Crystal, Space group, System, Functional, Remark, Work function [eV], experiment
Hf2Au, I4/mmm, "(110) surface, 9.1 Å film", DFT (PBE), -, 3.87, -
ThGe2, "Cmcm, No. 63", "(001)-oriented surface, film thickness 9.9 Å", DFT (PBEsol), -, 3.57, -
HgCaSb, "P-62m, No. 189", "(10-10)-oriented surface, film thickness 6.9 Å", DFT (PBEsol), -, 3.92, -
Td-WSe2, -, "free-standing 2D crystal, 2 layers thick", optB86b-vdW, -, 5.14, "WSe2 (P63/mmc): work function 3.95 eV (monolayer, film, UPS)"
ReMoSe4, "Cm, No. 8", "free-standing 2D crystal, 1L nanosheet", rev-vdW-DF2, -, 4.41, -
NiPdCoMn, "Pmm2, No. 25", "(110)-oriented surface, film thickness 6.5 Å", AM05, -, 4.66, -
MgAgAs-type SnAuSc, -, "(110)-oriented surface, film thickness 11.3 Å", vdW-DF-C09, -, 4.02, -
ordered Sn0.5Ge0.5Sb2Se2Te2, "Cm, No. 8", "free-standing 2D crystal, 2 layers thick", DFT-LDA, doubtful, 5.03, -
Mo2Ti, "Fmmm, No. 69", "(010)-oriented surface, film thickness 6.9 Å", DFT (PBE), -, 4.65, -
NiFeMn, "P3m1, No. 156", "(11-20)-oriented surface, film thickness 3.6 Å", DFT-LDA, doubtful, 4.41, -
2H-TaS2, P63/mmc, "sheet, 1 layer", PBE+D3(BJ), -, 5.91, TaS2 (P63/mmc): work function 5.6 eV
AuAg, R-3m, "(11-20) surface, 5.9 Å film", DFT (PBE), -, 4.52, -
CuZr2, I4/mmm, "(110) surface, 11.3 Å film", MS2, -, 3.92, -
AuTlSe2, I-4m2, "(100) surface, 9.2 Å film", DFT (PBEsol), -, 4.62, -
GaZnAu, -, "(10-10)-oriented film, ~12 Å thick, indexed on the ordered crystal's axes, outermost Au replaced by Ag", vdW-DF2, -, 4.39, -
Mo2CoS4, C2/m, "(100) surface, 5.6 Å film", RPBE, -, 3.25, -
V3CN2, "P-3m1, No. 164", "(10-10)-oriented surface, film thickness 7.6 Å", DFT (PBE), -, 4.20, -
PtCoFe2, "Immm, No. 71", "(010)-oriented surface, film thickness 8.5 Å", r2SCAN meta-GGA, -, 4.91, -
PtIrO4, "Cmmm, No. 65", "(100)-oriented surface, film thickness 12.9 Å", DFT (PBE), -, 6.74, -
Al3Cu, "C2/m, No. 12", "(010)-oriented surface, film thickness 7.0 Å", DFT-LDA, -, 4.30, -
hexagonal WSi2, P6222, "(0001) surface, 8.8 Å film", HSE06 hybrid DFT, -, 4.35, WSi2 (I4/mmm): work function 4.7 eV (300 K)
MoTaSe4, "Cm, No. 8", "free-standing 2D crystal, 1L nanosheet", DFT-LDA, -, 5.72, -
FeMn, -, "(101)-oriented film, thickness ≈ 8 Å, indexed as {111} in the underlying cubic cell, Co substituted for the outermost Mn", DFT (PBEsol), "doubtful: the cells may be in different spin or electronic states, so their differences needn't come from the stated change", 5.15, -
MoGeSi, "P2_1/m, No. 11", "(010)-oriented surface, film thickness 3.4 Å", DFT (PBE), -, 4.51, -